DFT results

PBE run on MgHf2Rh5B2 in P4/mbm finished: volume per atom = 14 Å³ per atom
HSE06 run on TlY2Cl7 in P1 finished: volume per atom = 31 Å³ per atom
r²SCAN run on GeO5PbTi in Aem2 finished: volume per atom = 16 Å³ per atom
r2SCAN+U+rVV10 run on CoCs3IO3 in P-1 finished: volume per atom = 28 Å³ per atom
r²SCAN run on Mn4OSe3 in R3m finished: volume per atom = 23 Å³ per atom
r2SCAN+rVV10 run on Cl5In4K in P-1 finished: volume per atom = 30 Å³ per atom
r²SCAN run on NaO4Ti2 in Imma finished: volume per atom = 11 Å³ per atom [measured: NaO4Ti2 (Pnma): volume 10.51 Å³/atom (diffraction)]
r2SCAN+rVV10 run on InRbSn2Te6 in P-31m finished: volume per atom = 40 Å³ per atom
r²SCAN run on F4InTl in P4/mmm finished: volume per atom = 19 Å³ per atom
PBE run on AsCs2K in P2_13 finished: volume per atom = 45 Å³ per atom
r²SCAN run on DyO2Rb in R-3m finished: volume per atom = 17 Å³ per atom [measured: volume 16.96 Å³/atom (diffraction)]
r²SCAN run on CoCs4O2Te in Cmmm finished: volume per atom = 44 Å³ per atom